With PBE+D3, we obtain for the (10-10) face of GaAl5N6 (P31m) (slab thickness = 14.1 Å) a conduction band minimum below the vacuum level of 2.94 eV.
With r²SCAN+rVV10, we obtain for a sheet of Mo2TeS3 (Cm) (2 layers) (remark: doubtful) a conduction band minimum below the vacuum level of 3.62 eV.
Calculations on a sheet of InSb3Se2Te4 (Pm) (2 layers) with PBE+D3(BJ) (remark: doubtful) yield a conduction band minimum below the vacuum level of 4.46 eV.
With LDA, we obtain for an atomically thin sheet of GeAsSe (Pnna) (number of layers: 2) a conduction band minimum below the vacuum level of 3.86 eV.
Calculations on the (10-10) surface of GeHfO4 (P63mc) (5.2 Å film) with WC yield a conduction band minimum below the vacuum level of 4.46 eV.
With r²SCAN+rVV10, we obtain for an atomically thin sheet of orthorhombic GeS (Pnma) (number of layers: 3) a conduction band minimum below the vacuum level of 3.55 eV. Experimentally, GeS (Pnma) has an electron affinity of 4.11 eV (photoemission ionisation energy minus band gap).
With GGA-PBEsol, we obtain for the (010) face of Cd3ZnSSe3 (Cm) (slab thickness = 6.2 Å) a conduction band minimum below the vacuum level of 3.99 eV.
With r²SCAN, we obtain for an atomically thin sheet of WMoSeSTe2 (remark: doubtful) a conduction band minimum below the vacuum level of 4.49 eV.
Calculations on a (10-10)-oriented slab of GaSb (approximately 8 Å thick) with GGA-PBE yield a conduction band minimum below the vacuum level of 4.00 eV.
Calculations on the (110) face of zinc blende InSb (F-43m) (slab thickness = 6.9 Å) with GGA-PBEsol yield a conduction band minimum below the vacuum level of 4.47 eV. In the lab, it shows an electron affinity of 4.59 eV (single crystal, (110) face, photoelectric threshold minus gap).
With PBE+D3(BJ), we obtain for the (100) face of GaAlN2 (Pmn21) (slab thickness = 9.4 Å) a conduction band minimum below the vacuum level of 3.42 eV.
With GGA-PBEsol, we obtain for a (100)-oriented slab of LiBeAs (~9 Å thick, indexed on the ordered crystal's axes) a conduction band minimum below the vacuum level of 3.22 eV.